DFT results

[r2SCAN meta-GGA] Ca2H2BrI (P4mm): lowest optical phonon at the zone centre (negative if imaginary) = 64.14 cm⁻¹, mean electronic relative permittivity = 3.819, long-wavelength refractive index (mean over directions) = 1.954, birefringence (extraordinary less ordinary index) = -0.068
[HSE06 hybrid DFT] delafossite silver gallate (R-3m): calculated band gap = 2.02 eV [measured: optical gap = 2.38 eV (optical onset)]
[r²SCAN+SOC] Mg4Pt3AuGa2 (C2): density of states within about 0.4 eV of the Fermi level = 0.300 states/eV per atom
[optB88-vdW] iridium monoboride (IrB) (P-6m2) (remark: without LO-TO splitting): highest zone-center phonon frequency = 524 cm⁻¹